Within r²SCAN, a substitutional Se impurity at the Mg site (Se$_{Mg}$) (6-fold site) in Nb$_6$Mg$_3$O$_{11}$ (P-3m1) (1-in-6 replacement) is found to have a unit-cell edge length a of 6.039 Å, a unit-cell parameter c of 7.725 Å, an average nearest-neighbor distance at the 6-coordinate dopant site of 2.534 Å and a relative change in mean atomic volume of 3.189 %.
Within EAM (force field), the (11-20) face of Cu$_2$Ni$_7$ (P-31m) (thickness t = 6.4 Å) is found to have a surface energy of 3.2 J/m^2.
Within r2SCAN+D3(BJ), the (100) face of Ga$_2$InPtLa (P4/nmm) (thickness t = 4.4 Å) is found to have a theoretical energy gap of 0.0 eV.
Within TM, Si substituting for Al in WAl12 (Im-3) (1 in 24) is found to have a N(E) within ~0.4 eV of E$_F$ of 0.315 states/eV per atom.
Within EAM (force field), Ni$_5$Co$_2$Fe$_3$ (P3m1) is found to have a bulk modulus K of 151 GPa.
A substitutional Ru impurity at the Bi site (Ru$_{Bi}$) in Bi$_2$Si$_3$O$_9$ (P6$_3$/m) (1-in-4 replacement) was studied in r²SCAN (remark: doubtful: the run may have ended in a false, metastable or unconverged electronic or spin state), where its theoretical largest gap near E$_F$ equals 1.363 eV and its theoretical gap between the highest occupied and lowest unoccupied levels equals 0.000 eV.
Within r2SCAN+SOC, HfNb2Sn (P21/m) (remark: doubtful: it includes the strain energy of another functional's geometry) is found to have an enthalpy of formation of -0.2 eV/atom.
Within PBEsol, the (001) face of RhTa (P2/m) (thickness t = 18.1 Å) is found to have a surface energy of 2.5 J/m^2.
Ac$_2$MgO$_4$ (I4/mmm) was studied in HSE06, where its volume equals 15 Å3/atom.
Within CAM-B3LYP, a substitutional Sn impurity at the Se site (Sn$_{Se}$) (site 2 of 3) in enargite-type Cu$_3$PSe$_4$ (1-in-16 replacement) is found to have a theoretical largest gap near E$_F$ of 2.363 eV and a theoretical gap between the highest occupied and lowest unoccupied levels of 2.363 eV. Experiment gives undoped Cu3PSe4 (Pmn21) a band gap of 1.35 eV (optical band gap).
CdZn$_7$Hf$_4$Y$_4$ (I4/mmm) (middle pair) was studied in r²SCAN, where its shortest Cd···Cd pair distance d$_{min}$ equals 3.724 Å.
Within MS0, Au$_2$IrMg$_3$ (P4/mmm) is found to have a N(E) within ~0.2 eV of E$_F$ of 0.276 states/eV per atom.
Pd substituting for Si in chalcopyrite MgSiAs2 (I-42d) (1 in 16) was studied in ωB97X (remark: doubtful), where its theoretical largest gap near E$_F$ equals 4.311 eV and its theoretical gap between the highest occupied and lowest unoccupied levels equals 4.311 eV. Experimentally, undoped MgSiAs2 (I-42d) has a band gap of 1.83 eV.
A (11-20) film of KCuCl2 (about 10 Å thick (on the ordered crystal's own axes), with Rb for the outermost K) was studied in HSE06, where its theoretical energy gap equals 4.7 eV.
Within PBEsol, a substitutional Mg impurity at the Li site (Mg$_{Li}$) in CuLi$_2$O$_2$ (C2/m) (1-in-12 replacement) is found to have a substitutional energy of -0.5 eV.
Within r²SCAN, NiSn3 (P63/m) is found to have a volume of 22 Å3/atom.
The (11-20) surface of MgCd2Sn2Se5 (R3m) (6.1 Å film) was studied in HSE06 (remark: doubtful), where its theoretical energy gap equals 0.2 eV.
Within TPSS, a neutral Sb vacancy in NaBa3SbO6 (R-3c) (44-atom cell) is found to have a total magnetic moment per cell of 5 Bohr magnetons and a maximum atom-resolved spin moment of 0.601 Bohr magnetons.
Within HSE06, the (001) face of TiMnF$_6$ (Fm-3m) (thickness t = 7.9 Å) is found to have a mean nearest-neighbor separation of 1.881 Å, a distance between the top and bottom atomic planes of the slab of 7.887 Å and a shortest nearest-neighbor distance of 1.747 Å.
Within PBEsol, a substitutional Y impurity at the Ba site (Y$_{Ba}$) (site 2 of 2) in Sn$_2$FeBa$_3$O$_9$ (P-3m1) (1-in-9 replacement) is found to have a N(E) within ~0.4 eV of E$_F$ of 0.118 states/eV per atom, a spin polarization ratio near the Fermi energy of 11.32 %, a total magnetic moment per cell of 13 Bohr magnetons and a maximum atom-resolved spin moment of 3.444 Bohr magnetons.
Sn$_4$InSr (Immm) was studied in PBEsol, where its N(E) within ~0.2 eV of E$_F$ equals 0.415 states/eV per atom, its isotropic shear modulus μ (Hill approximation) equals 20.30 GPa, its Young's modulus E in the Hill approximation equals 52.54 GPa, its Voigt-Reuss-Hill Poisson ratio ν$_{VRH}$ equals 0.294, its longitudinal sound speed in the polycrystalline material equals 3.237 km s⁻¹ and its transverse elastic wave velocity in the polycrystal equals 1.749 km s⁻¹.
ordered Hf$_{0.25}$Zr$_{0.75}$Cl$_2$ (Cm) was studied in rVV10 (remark: doubtful), where its harmonic average of the effective mass of holes over crystal directions equals 0.665 m_0.
Within HSE06, RhTa$_5$ (P4/mmm) is found to have a N(E) within ~0.2 eV of E$_F$ of 0.638 states/eV per atom.
A substitutional Te impurity at the Sb site (Te$_{Sb}$) in Ga$_4$N$_2$AsSb (P-4m2) (1-in-4 replacement) was studied in r2SCAN+SOC (remark: doubtful), where its N(E) within ~0.4 eV of E$_F$ equals 0.158 states/eV per atom.